DFT results

compound & space group & system & theory & remark & result & expt. \\
\hline
CoNi2Ru & P3m1 & - & r2SCAN & - & density of electronic states g(E) within roughly 0.2 eV on either side of the Fermi level 1.131 states/eV per atom; mean Fermi speed 2.850 10⁵ m/s; spin polarization near EF -26.27 %; maximum atom-resolved spin moment 1.803 μ_B & - \\
tin(IV) oxide & P4_2/nmc & - & LDA & - & theoretical density 7.517 g/cm3; a 3.537 Å; length of lattice vector c 5.322 Å; avg. NN distance at the Sn site (8 neighbors) 2.230 Å & SnO2 (cassiterite, P42/mnm): density = 6.95 g/cm³ (single crystal) \\
CaTi4P6O24 & R-3 & - & PET-OMAD-S (machine-learned potential) & - & cell volume per atom 13.0 Å³/atom & - \\
TaW3Ag & Cm & - & r2SCAN & - & minimum distance from Ag to its nearest neighbors 2.717 Å; first-shell Ag bond distance (max.) 3.238 Å & - \\
MgZnNBr & R3m & - & PBE+D3(BJ) & - & cell volume per atom 14.8 Å³/atom & - \\
HfMoTi & Pnma & at 10 GPa & LDA & - & calculated Eg 0.00 eV & - \\
Ti2SiGe & P2/m & +1.5% (001) biaxial strain & PBE & - & cell volume per atom 15.9 Å³/atom & - \\
HfTa2NbC4 & Cm & -1.5% (001) biaxial strain & r2SCAN+rVV10 & - & calculated Eg 0.00 eV & - \\
In4As3P & P-43m & - & r2SCAN & - & cell volume per atom 27.8 Å³/atom & - \\
CaHfO2S & P4/mmm & at 3 GPa & GW (G0W0@PBE) & - & calculated Eg 3.57 eV & - \\
InGa5P6 & Cm & [100]–[001] shear strain: +3.6% & PBE & - & ⟨dNN⟩ 2.394 Å; minimum distance from In to its nearest neighbors 2.509 Å; first-shell In bond distance (max.) 2.555 Å & - \\
YScTa2O8 & P2 & +1.5% (010) biaxial strain & PBEsol & - & cell volume per atom 12.2 Å³/atom & - \\
Ni3Zn3GaSb & Amm2 & at 4 GPa & SevenNet-l3i5 (machine-learned potential) & - & cell volume per atom 13.7 Å³/atom & - \\
Ge3Si3N8 & C2 & (010) plane strained biaxially by +2.4%, remaining dimensions unchanged & HSE06@PBE & - & calculated Eg 3.65 eV & - \\
MnBi2Se4 & C2/m & - & PBE & - & magnetic moment per atom 0.71 Bohr magnetons per atom & - \\
InScN2 & Cm & keeping the InGaN2 lattice & PBEsol0 & - & calculated direct band gap 3.787 eV & - \\
ZrSnSe4 & - & sheet & RPBE & - & electron work function 5.87 eV & - \\
YLuSi2O7 & C2 & - & PBE & - & a 6.868 Å; unit-cell edge length b 8.998 Å; length of lattice vector c 4.779 Å; theoretical density 4.968 g/cm3; ⟨dNN⟩ 1.752 Å; β (conventional cell) 102.0 ° & - \\
Ni3Cu3Sn2 & Pm & - & AM05 & - & density of electronic states g(E) within roughly 0.2 eV on either side of the Fermi level 0.478 states/eV per atom & - \\
W2CSi & R-3m & - & r2SCAN & - & ΔEf 0.14 eV atom⁻¹ & - \\
Al2BiSb & P-4m2 & - & PET-MAD-S 1.6 (machine-learned potential) & - & cell volume per atom 30.9 Å³/atom & - \\
vacancy-ordered double perovskite Rb2SeBr6 & Fm-3m & - & MACE-MPA-0 (machine-learned potential) & - & bulk modulus B 11 GPa & - \\
BO2N & - & two-dimensional structure, +1% in-plane uniaxial strain perpendicular to the shortest lattice vector, other dimensions fixed & rev-vdW-DF2 & doubtful & IP 7.80 eV & - \\
LiNbSe3 & C2/c & - & MS2 & doubtful: it includes the strain energy of another functional's geometry & ΔE relative to the C2/m configuration 43.96 meV atom⁻¹ & - \\
strontium titanium trioxide & Amm2 & - & PBE & - & cell volume per atom 12.3 Å³/atom & SrTiO3 (Pm-3m): volume = 11.85 Å³/atom (diffraction) \\
As2STe2 & R3m & - & PET-MAD-S 1.6 (machine-learned potential) & doubtful: it includes the strain energy of another functional's geometry & ΔEf 0.06 eV atom⁻¹ & - \\
elemental tantalum & Im-3m & - & r2SCAN & - & bulk modulus B 204 GPa & bulk modulus = 192 GPa (bcc) \\
TaCrAlC & P-3m1 & at 15 GPa & PBEsol & - & cell volume per atom 11.8 Å³/atom & - \\
NbW2CN2 & P-6m2 & - & PET-OMAD-S (machine-learned potential) & - & lowest optical-branch frequency at the BZ center (negative for an imaginary mode) 137.6 1/cm & - \\
In2GaAlN4 & Pm & +2% uniaxial strain along [010], other dimensions held & PBEsol & - & conduction-band effective mass 0.10 m0 & - \\
Sr2PtO2S2 & Imm2 & - & r2SCAN & doubtful & density of electronic states g(E) within roughly 0.2 eV on either side of the Fermi level 0.080 states/eV per atom & - \\
nickelous oxide & - & two-dimensional structure, keeping the SnO lattice & PBE & - & calculated Eg 0.00 eV & - \\